Compound	Space group	Case	Functional	Remark	Result	lab value
Cd4Be2S3Se3	P3m1	-	DFT-PBEsol	-	formation energy -0.59 eV per atom	-
Sb4S3Te3	C2/m	-1% biaxial strain in the (001) plane	DFT (LDA)	-	energy relative to the unstrained cell 1.235 meV/atom; mean in-plane stress, positive in tension -0.717 GPa	-
Zn3Ge3P4I4	Imm2	-	DFT-PBEsol	doubtful: it includes the strain energy of another functional's geometry	formation energy -0.03 eV per atom	-
YScAlInN4	Cm	-	rSCAN	-	electron effective mass 0.46 electron masses	-
Cd2Hg2S3Se	P3m1	-	Stillinger-Weber (force field)	-	volume 25.7 Å³ per atom	-
AgTi3Se6	P-3m1	-	SevenNet-l3i5 (machine-learned potential)	doubtful: it includes the strain energy of another functional's geometry	formation energy -0.96 eV per atom	-
Bi2OTe2	P4/nmm	with the lattice vectors of Bi2OSe2	r²SCAN+rVV10	-	calculated band gap 0.51 eV	-
B2 FeCo	Pm-3m	-	EAM (force field)	-	longitudinal speed of sound in a polycrystal 5.772 km/s; transverse speed of sound in a polycrystal 2.857 km/s; elastic Debye temperature 424.5 K	-
TiSiO4	C2	(010) biaxial strain, ε = +1%	DFT-PBEsol	-	calculated smallest direct gap 3.479 eV	-
Sn3CuO4	P4mm	-	r²SCAN+rVV10	-	magnetic moment 0.12 μB per atom	-
PbSi5C6	P3m1	-	DFT-PBEsol	-	volume 11.5 Å³ per atom	-
vanadium sulfide VS2	-	free-standing 2D crystal, -1.2% in-plane biaxial strain	DFT-PBEsol	-	work function 5.49 eV	-
titanium phosphide TiP	Fm-3m	input structure in space group C2/m	MACE-MPA-0 (machine-learned potential)	-	energy relative to the P63/mmc structure -14.90 meV/atom	-
Sn4C3Ge	P-4m2	-	PBE+D3(BJ)	-	formation energy 0.84 eV per atom	-
yttrium indium nitride YIn4N5	C2/m	-	DFT-r2SCAN	-	formation energy -0.35 eV per atom	-
ruthenium niobium nitride RuNbN2	P4/mmm	P = 6 GPa	AM05	-	calculated band gap 0.00 eV	-
cooperite (PtS)	-	-	DFT-PBE	-	volume 19.0 Å³ per atom	volume 18.36 Å³/atom (diffraction)
In2GeSiO7	Cm	-	DFT-PBEsol	doubtful	hole mass (harmonic mean over directions) 2.181 m_e	-
GeSi2O6	C222	+2.4% biaxial strain parallel to (001), zero out-of-plane strain	rigid-ion Morse (force field)	-	energy relative to the unstrained cell 13.93 meV/atom; mean in-plane stress, positive in tension 6.008 GPa	-
ordered Mg0.5Zn0.5O	P3m1	-	PW91	-	calculated band gap 1.84 eV	Mg0.5Zn0.5O (alloy): band gap 4.5 eV (film)
tin germanide Sn4Ge3	C2/m	P = 6 GPa	RPBE+SOC	doubtful	density of states within about 0.2 eV of the Fermi level 0.459 states/eV per atom	-
Na3NbO8	I-42m	-	DFT (LDA)	doubtful	hole mass (harmonic mean over directions) 5.468 m_e	-
niobium iron antimonide NbFeSb	F-43m	uniaxial strain ∥ [001]: +1.5%	GW (G0W0@PBEsol)	-	calculated smallest direct gap 0.862 eV	-
Au-Cu-Al compound Au2CuAl	I-4m2	-	DFT-PBEsol	-	bulk modulus 161 GPa	-